Computed values

With r2SCAN+rVV10, we obtain for tetragonal ordered Mg0.25Hg0.75Te (I-42m) an average volume per atom of 34 Å³/atom.
Calculations on rhombohedral Mg3FeAlGeO8 (R3m) with r2SCAN+U yield a bulk modulus B of 182 GPa.
Calculations on orthorhombic GeS (Pnma) with r2SCAN's bands fitted to HSE06's (with spin-orbit coupling) yield a band gap Eg used in the calculation (HSE06 including spin–orbit interaction, overlap counted as negative) of 1.69 eV.
Calculations on trigonal ScZr4B4C3 (P-3m1) with DFT (PBEsol) yield a computed VBM–CBM gap of 0.0 eV.
Calculations on Mg2Si (P42/mnm) with r2SCAN meta-GGA yield a formation enthalpy of 0.0 eV/atom. Measurements on Mg2Si (Fm-3m) find a formation enthalpy of -67 kJ/mol, or -0.23 eV/atom.
Calculations on cubic Ru3Sn4Sb3 (Im-3m) (temperature: 300, grain: 50) with Boltzmann equation in PET-MAD, on a structure that the potential relaxed and DFT didn't yield a directionally averaged lattice contribution to the thermal conductivity at 300 K (MLFF + BTE) of 3.20 W/mK, a κL along the highest-κL direction (BTE, MLIP, 300 K) of 3.20 W/mK, a Boltzmann-transport lattice thermal conductivity κl along the poorest-conducting direction at 300 K from a machine-learned force field of 3.20 W/mK, a ratio of largest to smallest principal lattice thermal conductivity at 300 K from the phonon Boltzmann equation with a machine-learnt potential of 1.00, an average lattice thermal conductivity without isotope scattering at 300 K from the Boltzmann transport equation with a machine-learned interatomic potential of 3.22 W/mK and a mean ratio of phonon linewidth to phonon frequency at 300 K from the Boltzmann equation with MLIP force constants of 2.16 %.
With r2SCAN meta-GGA, we obtain for tetragonal Pa2Ru4ZnSn (P4/mmm) a formation enthalpy of -0.4 eV/atom.
With r2SCAN meta-GGA, we obtain for monoclinic Ca2YCu2Si2S (P2_1/m) a calculated density of 3.92 g/cm3, an energy relative to the most stable decomposition products of 79 meV per atom, a cohesive energy Ec of 4.53 eV/atom and a N(EF) of 0.39 per eV per atom.
Calculations on the (311) surface of Sc6In2O (Fm-3m) with r2SCAN meta-GGA yield a vacuum work function of 3.5 eV.
With r2SCAN meta-GGA, we obtain for cubic Cu4Si (210) (P2_13) a surface energy per unit area of 1.6 J/m².
Calculations on Ba9Pb3Cu6Sn6Sb2S32 (R3) (temperature: 300) with Boltzmann equation in PET-MAD, on a structure that the potential relaxed and DFT didn't yield a κC/(κP + κC) at 300 K (phonon BTE, ML potential) of 41.57 %, a fraction of the scattering of heat-carrying phonons arising from four-phonon (4ph) processes at 300 K in a Boltzmann transport calculation with a machine learning interatomic potential (MLIP) of 6.6 %, a phonon mean free path at which the normalized cumulative κL reaches 0.5 (BTE with an MLFF, T = 300 K) of 40.1 nm, a lattice contribution to the a-axis thermal conductivity at 300 K (MLFF + BTE) of 0.45 W/mK, a lattice contribution to the thermal conductivity along b at 300 K (Boltzmann transport, ML interatomic potential) of 0.45 W/mK and a κph ∥ c (300 K, BTE, ML potential) of 0.47 W/mK.
Calculations on ZnAl2SnP4 (I-4) with r2SCAN meta-GGA yield an average volume per atom of 22 Å³/atom.
With r2SCAN+rVV10, we obtain for cubic NF3 (P2_13) a shear modulus of 4 GPa and a modulus of elasticity of 9 GPa.
Calculations on MgGe4Se2 (R-3m) with r2SCAN+rVV10 yield a shear modulus of 39 GPa and a modulus of elasticity of 98 GPa.
With r2SCAN meta-GGA, we obtain for hexagonal HfN (10-12) (P6_3/mmc) a vacuum work function of 3.6 eV. Experiment gives HfN (Fm-3m) a work function of 3.7 eV.
Calculations on triclinic SrGeO3 (P-1) with r2SCAN meta-GGA yield a total magnetic moment per atom of 0.0 μB/atom.
With HSE06 hybrid DFT, we obtain for As2Se3 (C2/m) (carriers: electrons) a HSE06 electron effective mass along the lightest direction of 0.10 m_e, a me* (HSE06, heaviest direction) of 4.28 m_e, an assured electron DOS mass mde calculated with the HSE06 hybrid functional of 0.54 m_e, a Nv*K* (electrons, HSE06) of 6.8, an assured electron Fermi-surface complexity factor Nv*K* at the HSE06 level of 5.3 and a smallest HSE06-calculated vertical energy difference between the electron band and the next band near the CB edge of 0.17 eV.
Calculations on Hg4As3P5 (P1) with derived from AMSET without the carriers' screening of phonons (r2SCAN's bands fitted to HSE06's, with spin-orbit coupling), and from the phonons' Boltzmann equation (r2SCAN+rVV10) yield a figure of merit zT at 600 K and optimal hole doping, with κl scaled from its 300 K value of 0.61.
With r2SCAN+D4, we obtain for trigonal GeNbTe3 (P3m1) a computed VBM–CBM gap of 0.0 eV.
Calculations on Tl2LuSc5Te10 (C2/m) with HSE06 hybrid DFT yield an average volume per atom of 33 Å³/atom.
Calculations on LiBe2BS4 (I-4) with r2SCAN meta-GGA yield a computed minimum direct band gap of 3.04 eV.
With r2SCAN meta-GGA, we obtain for monoclinic In5S7 (C2/m) an a-axis plasma frequency of 1.43 eV, a plasma energy along the b direction of 3.50 eV and a c-axis plasma frequency of 0.50 eV.
With DD-RSH-CAM with spin-orbit coupling, we obtain for orthorhombic HfOBr2 (Immm) a computed VBM–CBM gap of 4.8 eV.
Calculations on Al2O3 (Cmc21) with HSE06 hybrid DFT yield a computed VBM–CBM gap of 6.1 eV. As measured, Al2O3 (phase not stated) has a band gap of 8.8 eV (approximate).